Computed values

formula; space group; case; functional; remark; result; measured
HfPtO4; I41md; -; MACE-MPA-0 (machine-learned potential); -; formation energy -2.13 eV/atom; -
NbZrW2C4; Imma; ordering with Imma symmetry, 46% of pairs unlike; SCAN+rVV10; doubtful: it includes the strain energy of another functional's geometry; formation energy -0.31 eV/atom; -
CaLa2SiO6; R-3; -; PBEsol; -; mean electron effective mass 2.58 m_e; -
MgSc4Al5; P4/mmm; (001)-plane biaxial strain: -1.5%; PBEsol; -; volume 18.7 Å³/atom; -
RhNi3; Pmmn; -; MACE-MPA-0 (machine-learned potential); -; "shear modulus (Hill average) 82.87 GPa; Young's modulus (Hill average) 219.3 GPa; Poisson's ratio (Hill average) 0.323; longitudinal speed of sound in a polycrystal 5.701 km/s; transverse speed of sound in a polycrystal 2.913 km/s; elastic Debye temperature 426.1 K"; -
Pd2AuAgSn4; P-3m1; -; MACE-MPA-0 (machine-learned potential); -; lowest optical phonon at the zone centre (negative if imaginary) 43.40 cm⁻¹; -
BClBrI; P21/m; -; LDA; doubtful; hole mass (harmonic mean over directions) 3.458 m_e; -
Mn4AuC2As; P-6m2; -; vdW-DF-cx; -; calculated band gap 0.00 eV; -
Au3Cu2; P-3m1; ε_[11-20] = +2.4%, uniaxial; BEEF-vdW; doubtful; energy relative to the unstrained cell 0.207 meV/atom; -
Yb3InC; Pm-3m; uniaxial [111] strain of -1.5%, laterally clamped; GAM; -; "density of states within about 0.2 eV of the Fermi level 1.464 states/eV per atom; energy relative to the unstrained cell 1.546 meV/atom; uniaxial stress, positive in tension -0.958 GPa"; -
MnPd; P4/mmm; pressurized to 3 GPa; OFR2; not the ground state; volume 14.3 Å³/atom; MnPd (P4/mmm) at ambient pressure: volume = 14.84 Å³/atom (diffraction)
Cr2CoGe; P4/mmm; -; r2SCAN; doubtful: the cell is unstable against strain in DFT; "elastic constant C11 246.9 GPa; elastic constant C12 297.2 GPa; elastic constant C13 180.5 GPa; elastic constant C33 365.2 GPa; elastic constant C44 117.6 GPa"; -
Ga2Al2As3Sb; R3m; -; PBEsol; -; volume 24.4 Å³/atom; -
CoPt2Pd2; I4/mmm; -; PBEsol; -; net magnetic moment 0.60 μB/atom; -
FeCoPd6; P4/mmm; -; HSE06; doubtful: it includes the strain energy of another functional's geometry; formation energy -0.30 eV/atom; -
BaCaSnBiO6; F-43m; -; TPSS; -; density of states within about 0.2 eV of the Fermi level 0.109 states/eV per atom; -